{"formula": "MoHfSe₄", "case": "sheet", "xc": "MACE-MPA-0 (machine-learned potential)", "formation energy per atom [eV atom⁻¹]": -0.88}
{"formula": "NbHfCo₄Si₄", "sg": "Cmmm, No. 65", "xc": "PET-OMat-S (machine-learned potential)", "remark": "without LO-TO splitting", "top zone-centre optical mode [cm⁻¹]": 516}
{"formula": "PdBa₂O₃", "sg": "Immm, No. 71", "case": "(001)-plane biaxial strain: +1.5%", "xc": "TPSS", "remark": "doubtful: the gap is so narrow that the bands may be crossed or inverted", "calculated smallest direct gap [eV]": 0.430}
{"formula": "NbPb₂ScO₆", "sg": "Amm2, No. 38", "xc": "DFT-PBEsol", "remark": "doubtful", "CBM effective mass [m₀]": 1.02}
{"formula": "ZrHfSr₂O₆", "sg": "P4/m, No. 83", "xc": "DFT-PBE", "calculated band gap [eV]": 3.44}
{"formula": "Mg₅S₂Se₂Te", "sg": "R3m, No. 160", "xc": "DFT-PBEsol", "volume per atom [Å³/atom]": 25.9}
{"formula": "InBSb₂", "sg": "P4̄m2, No. 115", "case": "+3% equibiaxial strain in (100), other strain components zero", "xc": "PBE+D4", "density of states N(E) averaged over approximately EF ± 0.2 eV [states/eV per atom]": 0.177, "average Fermi velocity [10⁵ m/s]": 4.635, "energy relative to the unstrained structure [meV atom⁻¹]": 20.14, "avg. in-plane stress (+ = tension) [GPa]": 3.734}
{"formula": "Zn₂EuAs₂", "sg": "P3̄m1, No. 164", "xc": "DFT-PBE", "calculated density [g cm⁻³]": 6.516, "mean nearest-neighbour distance [angstrom]": 2.661, "a [angstrom]": 4.252, "cell length c [angstrom]": 7.039, "average distance from the Eu site to its 6 nearest neighbors [angstrom]": 3.076, "observed": "a = 4.209, c = 7.175 Å (trigonal layered, single crystal, single-crystal X-ray diffraction)"}
{"formula": "PdCo3", "sg": "P4/mmm", "xc": "DFT-PBEsol", "volume per atom [Å³/atom]": 11.6}
{"formula": "AlGaAs₂", "sg": "P3m1, No. 156", "xc": "DFT (LDA)", "calculated smallest direct gap [eV]": 0.740}
{"formula": "Pt₂Ti₂GeSi", "sg": "P4̄m2, No. 115", "xc": "PW91", "K0 [GPa]": 168}
{"formula": "orthorhombic ZrSrO₃", "sg": "Pnma, No. 62", "case": "under uniaxial strain of -1.5% in the [010] direction", "xc": "DFT-PBEsol", "CBM effective mass [m₀]": 0.67}
{"formula": "GaScO₃", "sg": "P6₃/mmc, No. 194", "case": "(0001)-plane biaxial strain: +2%", "xc": "DFT-PBEsol", "a [angstrom]": 3.355, "cell length c [angstrom]": 11.49, "calculated density [g cm⁻³]": 4.824, "mean nearest-neighbour distance [angstrom]": 1.975, "minimum first-shell distance around Ga [angstrom]": 1.928, "maximum distance from Ga to its first-shell neighbors [angstrom]": 1.937}
{"formula": "CrBC", "sg": "P6̄m2, No. 187", "xc": "DFT (LDA)", "volume per atom [Å³/atom]": 7.0}
{"formula": "MgCdZn4O6", "sg": "P2/m", "case": "+1.6% biaxial strain in the (001) plane, other dimensions held", "xc": "mBJ", "remark": "doubtful", "hole eff. mass (directional harmonic avg.) [m₀]": 0.904}
{"formula": "Ag2MnSi", "sg": "Fm-3m", "xc": "PET-OMat-S (machine-learned potential)", "lowest optical-branch frequency at the BZ center (negative for an imaginary mode) [cm⁻¹]": 108.9}